[DFT-PBEsol] LiAgGa2S4 (I-42m): atomic volume = 20.1 A^3/atom
[GW (G₀W₀@HSE06)] Cd2Ge2AsP3 (C2): calculated band gap = 1.57 eV
[DFT-r2SCAN] TaVW2 (Imm2): atomic volume = 15.7 A^3/atom
[HSE12s] SrCdO2 (P4/mmm) (remark: doubtful): calculated min. direct gap = 1.409 eV
[DFT-PBEsol] Ta5NbN6 (I4/mmm) (remark: doubtful: the cell and its end members may not have kept one structure): ΔE_mix vs. Pm-3m NbN and Pm-3m TaN = -2.109 meV per atom
[PET-OMat-S (machine-learned potential)] Al2BP2As (I-4m2): lowest zone-center optical phonon frequency (negative if imaginary) = 99.44 cm⁻¹, lattice thermal conductivity (κxx + κyy + κzz)/3 at 300 K = 25.36 W/m-K, lattice thermal conductivity perpendicular to the c axis at 300 K = 29.70 W/m-K, isotopically pure lattice thermal conductivity κ_pure at 300 K, averaged over x, y and z = 25.48 W/m-K
[MS2] ThCr2Si2-type SrCo2Si2: electronic density of states near the Fermi level (within about 0.2 eV) = 0.286 states/eV per atom
[DFT-HSE06] Sr5Se4Te (I4/m) (remark: doubtful): electron effective mass m* = 0.38 mₑ
[DFT-HSE06] NiNbP2 (P6_3/mmc): atomic volume = 13.8 A^3/atom; vs experiment: NiNbP2 (Pnma): volume = 13.78 Å³/atom (diffraction)
[SCC-DFTB (tight binding)] Si (Ia-3), +0.5% (110) biaxial strain (remark: without LO-TO splitting): highest Γ-point phonon frequency = 461 cm⁻¹; vs experiment: unstrained Si (diamond, Fd-3m): highest zone-centre phonon = 520.2 cm⁻¹ (single crystal, 298 K, Raman scattering)
[DFT-HSE06] BaCa3CdTe5 (Cm): calculated band gap = 2.16 eV
[DFT-HSE06] L10 AuCu (P4/mmm), -2.4% uniaxial strain along [001] (remark: without LO-TO splitting): highest Γ-point phonon frequency = 189 cm⁻¹